According to r2SCAN, ordered Zr0.5Ti1.5N in Amm2 has a DOS near E_F (about ±0.4 eV) of 0.488 states/eV per atom, a highest Γ-point phonon frequency of the simulation cell of 604.4 cm^-1 and an E_mix (ref. Zr2N and Ti2N, both Pnnm) of 41.79 meV/atom.
At the WC level, chalcopyrite cadmium silicon phosphide (at 1 GPa) shows a calculated direct band gap of 1.259 eV. Measurements on CdSiP2 (I-42d) at ambient pressure find a smallest direct gap of 2.71 eV (300 K, reflectance spectra).
At the PBEsol level, Cu2 Gd1 O2 Sc1 Te2 in P4mm shows an elastic tensor component C44 of 11.52 GPa, a largest atomic spin magnetic moment of 6.818 μB, a Poisson's ratio (Hill) of 0.357, a polycrystalline P-wave velocity of 4.028 km s⁻¹, a polycrystalline shear wave velocity of 1.899 km s⁻¹ and a Debye characteristic temperature from elastic data of 245.8 K.
According to PBEsol, K2InBiI5Br in P1 (remark: doubtful) has a static relative permittivity of 16.
At the GFN1-xTB (tight binding) level, 2H-niobium disulfide (remark: doubtful: it relaxed to a cell whose proportions differ from the given one's by over 8%) shows a calculated energy band gap of 0.0 eV. As measured, it has a band gap of 0 eV (2H, a metal, no gap).
At the HSE06 level, Cu1 Mo1 Ti1 in P4/nmm (remark: doubtful: it includes the strain energy of another functional's geometry) shows a formation enthalpy of -0.1 eV per atom.
At the r2SCAN level, Ag1 Ba2 F1 O2 in R-3m (remark: doubtful) shows a conduction-band effective mass of 1.00 m0.
According to HISS, F6 Mn1 Pt1 in R-3 has a calculated energy band gap of 5.0 eV.
According to LDA, La2 Mg2 Pd1 in I4/mmm (biaxial ε_∥ = +3%, (001) plane) (remark: doubtful) has a DOS near E_F (about ±0.2 eV) of 0.895 states/eV per atom.
According to r2SCAN, CaLaIn4 in Imm2 has a calculated energy band gap of 0.0 eV.
According to MACE-MPA-0 (machine-learned potential), Al2 Ge1 Ru2 in P-3m1 has an incompressibility of 152 GPa.
According to PBEsol, Ag1 Au1 Cu1 S4 Sb1 in P222 (remark: doubtful) has a b lattice parameter of 6.081 Å.
At the HISS level, Cu2 Ti1 in P6/mmm shows a calculated energy band gap of 0.0 eV.
At the PET-OMat-S (machine-learned potential) level, MgCdZn2Te4 in P-4m2 shows a softest optical mode frequency at q = 0 (negative if unstable) of 37.37 cm^-1, a lattice thermal conductivity (κ_xx + κ_yy + κ_zz)/3 at 300 K of 6.010 W/m-K, a lattice thermal conductivity κ_⊥ (normal to c) at 300 K of 6.689 W/m-K, a κ_ph ∥ c at 300 K of 4.653 W/m-K and a direction-averaged lattice contribution to the thermal conductivity at 300 K with every element isotopically pure of 6.169 W/m-K.
At the DD-r2SCANH level, scheelite scandium vanadate (+1.5% biaxial strain in (001), no Poisson relaxation) shows a calculated direct band gap of 4.359 eV. In experiments on unstrained ScVO4 (I41/amd), the optical gap is 3.49 eV (77 K, lowest band of the luminescence excitation spectrum).
According to PBEsol, LaZr3 in Pmm2 (remark: doubtful) has a λ_ep of 1.361 and a mean free path l_e of conduction electrons at 300 K of 1.364 nm.
According to PBE0, Ba1 La1 O6 Ru1 Sr1 in R3 (remark: not the ground state) has a shear modulus (VRH average) of 46.51 GPa, an aggregate Young's modulus Y (VRH) of 124.7 GPa, a highest Γ-point phonon frequency of the simulation cell of 752.0 cm^-1, a largest atomic spin magnetic moment of 1.896 μB, an E_mix (ref. Ba2LaRuO6 and Sr2LaRuO6, both R-3) of 8.233 meV/atom and a Poisson's ratio (Hill) of 0.341.
According to HISS, zinc metasilicate ilmenite (at 10 GPa) has a calculated direct band gap of 7.944 eV.
According to HSE06, Pd1 Sc1 Si1 in P-62m (remark: doubtful: it includes the strain energy of another functional's geometry) has a formation enthalpy of -1.1 eV per atom.
According to LDA, Cu2 Ni1 Sn4 in C2/m (-1% [001] uniaxial strain) has a DOS near E_F (about ±0.2 eV) of 0.330 states/eV per atom, a strain energy per atom of 0.560 meV/atom and an axial stress under uniaxial loading (tensile positive) of -1.128 GPa.
At the GFN1-xTB (tight binding) level, Ge2 Si3 Sn1 in I-4m2 shows an incompressibility of 78 GPa.
At the rev-vdW-DF2 level, Bi1 Br1 Ca1 S2 in C2/m shows a cell volume per atom of 27 A^3/atom.
According to r2SCAN, Ba1 Hf2 O6 Sr1 in Imm2 has a cell volume per atom of 14 A^3/atom.
According to HSE06, YScGa2 in Amm2 has a formation enthalpy of -0.7 eV per atom.
According to PBEsol, cubic perovskite yttrium orthoaluminate has a softest optical mode frequency at q = 0 (negative if unstable) of -83.92 cm^-1.
According to PBEsol, Ga5 Ir1 Zr3 in P-62m (remark: without LO-TO splitting) has a highest optical phonon frequency at Γ of 236 cm^-1.
At the MACE-MPA-0 (machine-learned potential) level, Ga1 Ir4 Mg1 Zn2 in P4/mmm shows a shear modulus (VRH average) of 88.59 GPa, an aggregate Young's modulus Y (VRH) of 230.4 GPa, an elastic tensor component C11 of 323.0 GPa, an elastic tensor component C12 of 104.5 GPa, an elastic tensor component C13 of 149.5 GPa and an elastic tensor component C33 of 277.9 GPa.
According to r2SCAN, BaRaZrSnO6 in F-43m has a conduction-band effective mass of 0.45 m0.
At the r2SCAN+rVV10 level, CdI2-type hafnium diselenide (sheared by +1.8% between the [1-100] and [11-20] axes) shows an average distance from each atom to its closest neighbor of 2.658 Å, a minimum distance from Se to its nearest neighbors of 2.658 Å and a maximum first-shell bond length around selenium of 2.674 Å.
At the r2SCAN+D4 level, copper aluminum disulfide in P3m1 shows a calculated direct band gap of 1.929 eV. Experimentally, CuAlS2 (chalcopyrite, I-42d) has a band gap of 3.49 eV.
According to SOGGA, Ag1 Al2 Li1 Se4 in I-4 has a conduction-band effective mass of 0.18 m0.
According to r2SCAN+rVV10+SOC, Ga1 In2 Na3 O6 in P-31m (-1% [0001] uniaxial strain) has a cell volume per atom of 12 A^3/atom.